LaIn3 in Pm-3m by DFT-PBEsol (remark: doubtful) -> Fermi-surface average of vF 5.820 10⁵ m/s
lead(II) selenide, isolated sheet, uniaxially strained in-plane by +1%, normal to a shortest lattice vector, remaining dimensions unchanged by DFT-PBEsol -> EA 3.35 eV
CoNi3Si8 in Cmmm, No. 65 by DFT-PBEsol -> length of lattice vector a 7.571 Å, b-axis lattice constant 10.70 Å, lattice parameter c 3.790 Å, ρ_calc 4.974 g/cm3, mean nearest-neighbour (NN) spacing 2.301 Å, min. Ni–1NN distance 2.312 Å
B2 NiAl in Pm-3m by DFT-PBEsol -> average volume per atom 11.8 Å^3/atom [experiment: volume = 11.96 Å³/atom (diffraction)]
SnCSi2O8 in Immm, No. 71 by DFT-PBEsol -> hole effective mass (harmonic mean over directions) 1.676 m_e
HfZr3O8 in C2/m, No. 12 by DFT-PBE -> ρ_calc 6.200 g/cm3, mean nearest-neighbour (NN) spacing 2.108 Å, length of lattice vector a 9.774 Å, b-axis lattice constant 6.504 Å, lattice parameter c 4.889 Å, ∠(a, c) of the conventional cell 90.07 °
La2MnAlO6 in P4/mmm, No. 123, 16 GPa by DFT-PBEsol (remark: doubtful) -> degree of spin polarisation around EF -54.02 %, largest local spin magnetic moment μ_spin 2.216 μB
perovskite lanthanum lutetium oxide, uniaxial [010] strain of -1.5% by DFT-PBE -> ΔE vs. the undeformed cell 1.809 meV per atom, uniaxial normal stress (compression negative) -2.477 GPa
LaYAl2O6 in I-42m, -1% biaxial strain in the (001) plane by DFT-PBE -> out-of-plane strain normal to (001) 0.760 %
GePtS2Se2 in P3m1, No. 156, (0001) biaxial strain, ε = -1.5% by PBE+D3(BJ) -> calculated band gap 0.00 eV
TaNb2N3 in R32, -1% biaxial strain in the (0001) plane by PBE0 (remark: doubtful: the k-points may have missed a band edge, or a crossing of bands) -> calculated minimum direct band gap 0.648 eV
WMo3S6Se2 in P-6m2, No. 187, uniaxial [11-20] strain of +2.25% by PET-OMat-S+D3(BJ) (machine-learned potential) -> ΔE vs. the undeformed cell 5.195 meV per atom, uniaxial normal stress (compression negative) 4.002 GPa